Task: estimate the EAM (force field) result for fcc Ni (+0.8% strain applied along the [001] axis).
Answer: average volume per atom 10.9 Å^3/atom
When unstrained Ni (Fm-3m) is measured, the volume is 10.94 Å³/atom (293 K, diffraction).

Q: What does PET-MAD-S 1.6 (machine-learned potential) give for Ga2 In2 Se3 Te1 [P3m1, No. 156] (remark: doubtful: it includes the strain energy of another functional's geometry)?
A: The formation energy per atom is -0.60 eV/atom.

Q: What does MACE-MPA-0 (machine-learned potential) give for HfNiSi4 [R-3m]?
A: The arithmetic mean of the Voigt and Reuss shear moduli is 58.31 GPa, the aggregate Young's modulus Y (VRH) is 148.7 GPa, the C11 is 158.7 GPa, the C12 is 68.70 GPa, the C13 is 75.06 GPa and the C33 is 264.4 GPa.

Task: estimate the GGA-PBEsol result for Ga3 In1 O6 [Cm, No. 8].
Answer: CBM effective mass 0.17 m_e